DFT (r2SCAN) run on β-Mn2V2O7 [C2/m], +2% biaxial strain in the (100) plane finished: length of lattice vector b = 8.895 angstrom, c lattice constant = 5.110 angstrom, volumetric mass density = 3.863 g/cm3, average nearest-neighbor distance = 1.804 angstrom, d_min(Mn–first shell) = 2.068 angstrom; vs expt.: Mn2V2O7 (beta, monoclinic, C2/m): a = 6.713, b = 8.725, c = 4.969 Å (diffraction, on the paper's own axes); unstrained Mn2V2O7 (thortveitite type, C2/m): density 3.8 g/cm³ (X-ray)
DFT (PBE) run on Ta2O5 [No. 59], -1% (100) biaxial strain finished: length of lattice vector b = 12.97 angstrom, c lattice constant = 3.870 angstrom
rev-vdW-DF2 run on Ag2HfMoF12 [Cmmm], at 1.5 GPa (remark: doubtful) finished: length of lattice vector b = 7.000 angstrom, c lattice constant = 9.277 angstrom, volumetric mass density = 5.123 g/cm3, relative volume change = -7.747 %
PBE+D3(BJ) run on GaB3N2P2 [No. 44] (remark: doubtful) finished: length of lattice vector b = 14.91 angstrom
DFT (PBE) run on In5PdSn2 [No. 25] (remark: doubtful) finished: length of lattice vector b = 8.827 angstrom
DFT (PBE) run on PbBi [No. 12], +0.8% (001) biaxial strain finished: length of lattice vector b = 4.782 angstrom, c lattice constant = 7.315 angstrom, volumetric mass density = 9.859 g/cm3, average nearest-neighbor distance = 3.194 angstrom, d_min(Pb–first shell) = 3.141 angstrom, d_max from Pb to its first coordination shell = 3.433 angstrom
DFT (PBEsol) run on TiTaGe2 [No. 38] (remark: doubtful) finished: length of lattice vector b = 2.998 angstrom
DFT (PBEsol) run on CuSbF4 [No. 65], at a pressure of 2 GPa (remark: doubtful) finished: length of lattice vector b = 6.943 angstrom, c lattice constant = 3.597 angstrom, average nearest-neighbor distance = 2.104 angstrom, d_min(Cu–first shell) = 2.073 angstrom, d_max from Cu to its first coordination shell = 2.222 angstrom
rev-vdW-DF2 run on PdSeS [Pca21], +3% uniaxial strain along [010] (remark: doubtful) finished: length of lattice vector b = 7.606 angstrom
DFT (PBE) run on SrZrGaSb [Amm2], +2% uniaxial strain along [100] (remark: doubtful) finished: length of lattice vector b = 4.278 angstrom, c lattice constant = 12.02 angstrom, volumetric mass density = 5.804 g/cm3, average nearest-neighbor distance = 2.898 angstrom, d_min(Zr–first shell) = 2.979 angstrom, d_max from Zr to its first coordination shell = 3.054 angstrom
DFT (PBEsol) run on NaCuH2O2 [No. 5] (remark: doubtful) finished: length of lattice vector b = 5.783 angstrom
PBE+D3(BJ) run on beta-ReCl4 (remark: doubtful) finished: length of lattice vector b = 6.535 angstrom; vs expt.: a = 6.362, b = 6.273, c = 12.165 Å (X-ray diffraction, on the paper's own axes)
DFT (PBEsol) run on Ba3SnO4, 2D sheet, uniaxial strain of +1% parallel to the shortest primitive vector finished: length of lattice vector b = 7.880 angstrom, average nearest-neighbor distance = 2.321 angstrom, out-of-plane distance between the outermost atoms = 2.225 angstrom, d_min(Sn–first shell) = 2.134 angstrom, d_max from Sn to its first coordination shell = 2.134 angstrom, in-plane lateral strain = -0.338 %
rev-vdW-DF2 run on AlB2Sb3 [No. 42] (remark: doubtful) finished: length of lattice vector b = 7.335 angstrom
DFT (PBEsol) run on GeS, 2D sheet, uniaxially strained in-plane by +1.6%, normal to a shortest lattice vector (remark: doubtful) finished: length of lattice vector b = 4.073 angstrom
DFT (PBE) run on Hf2SSe3, 2D sheet (remark: doubtful) finished: length of lattice vector b = 12.95 angstrom